CoSc2O in R-3m, -3% uniaxial strain along [0001], other dimensions held | SOGGA | theoretical band gap Eg: 0.00 eV
CClN in #107 | HSE06+BSE | binding energy of the lowest zero-momentum exciton: 3.837 eV | energy of the lowest optically active exciton: 4.282 eV | refractive index at 589 nm including excitonic effects: 1.637
Zn4Si3GeO12 in #2, pressurized to 2.5 GPa | r2SCAN | average volume per atom: 8.5 Å3/atom
Ne in #229 | evGW0@r²SCAN | theoretical direct band gap: 20.55 eV; vs measured: Ne (Fm-3m): band gap = 21.7 eV (exciton series limit in absorption and reflection)
Ba5Mg6 in #187 | r2SCAN | incompressibility: 17 GPa
NpSi3 in #123, +2.4% equibiaxial strain in (001) | r2SCAN | theoretical band gap Eg: 0.00 eV
KCNS in Pbcm, +2% uniaxial strain along [100] | PBEsol | longest N–X distance (X = first-shell neighbor): 1.193 Å | mean lateral strain ε_lat: -0.586 %
TaNiGe in #129 | SevenNet-0 (machine-learned potential) | average volume per atom: 14.5 Å3/atom
Nb6IrCo in #139 | r2SCAN | electronic density of states near the Fermi level (within about 0.2 eV): 0.929 states/eV per atom
EuAgTeF in #129 | r2SCAN | enthalpy of formation: -2.10 eV per atom
CuInO2 in #5, fixed CuGaO2 cell | PBEsol | electronic density of states near the Fermi level (within about 0.2 eV): 0.196 states/eV per atom
Na3Ag3As2 in R-3m | HSE06 | onset energy of strong light absorption (abs. coeff. 10/μm): 1.417 eV | reflectance (589 nm): 35.28 % | refractive index at 589 nm: 3.711 | extinction coefficient at 589 nm: 0.860 | refractive index at 193 nm: 1.137 | extinction coefficient at 193 nm: 1.607
Zr6CN5 in C2/m, +1% uniaxial strain along [010] | r2SCAN | average volume per atom: 12.3 Å3/atom
HfSiO4 in Cmmm, -2.4% biaxial strain in the (010) plane | HSE06 | average volume per atom: 9.6 Å3/atom; vs measured: unstrained HfSiO4 (I41/amd): volume = 10.73 Å³/atom (diffraction)
KCuZnO2 in C2/m | MACE-MPA-0 (machine-learned potential) (remark: without LO-TO splitting) | highest Γ-point phonon frequency: 583 cm^-1
Cd4SeTeS2 in #38 | r2SCAN | lattice constant a: 4.332 Å | lattice parameter b: 8.661 Å | unit-cell parameter c: 12.19 Å | mass per unit volume: 5.230 g/cm3 | average nearest-neighbor distance: 2.607 Å | minimum first-shell distance around Se: 2.662 Å
C3H6Cl6Si3 in #2, pressurized to 0.5 GPa | HSE06+D3(BJ) | average volume per atom: 15.9 Å3/atom; vs measured: C3H6Cl6Si3 (P-1) at ambient pressure: volume = 17.37 Å³/atom (293 K, diffraction)
Zr2ReTe6 in C2/m | mBEEF | electronic density of states near the Fermi level (within about 0.2 eV): 0.526 states/eV per atom
Lu2IrCo in #123, pressurized to 10 GPa | PBEsol | reflectance (589 nm): 49.86 % | refractive index at 589 nm: 2.427 | extinction coefficient at 589 nm: 2.760 | refractive index at 193 nm: 1.951 | extinction coefficient at 193 nm: 2.377
LaRhSi2 in #63 | PBEsol | enthalpy of formation: -0.99 eV per atom
Mg2CdCl6 in #12 | TASK | hole effective mass (harmonic mean over directions): 2.614 m_0
Li2AuBi in Cmcm | r2SCAN | average volume per atom: 21.1 Å3/atom; vs measured: Li2AuBi (F-43m): volume = 18.38 Å³/atom (diffraction)
MnPt6Ni5 in #71 | PET-OMat-S (machine-learned potential) | enthalpy of formation: -0.17 eV per atom
In2Ga4AlSb7 in #160, +1.5% equibiaxial strain in (11-20) | r2SCAN | lattice constant a: 4.471 Å | unit-cell parameter c: 77.14 Å | mass per unit volume: 5.237 g/cm3 | average nearest-neighbor distance: 2.704 Å | minimum first-shell distance around In: 2.784 Å | longest In–X distance (X = first-shell neighbor): 2.864 Å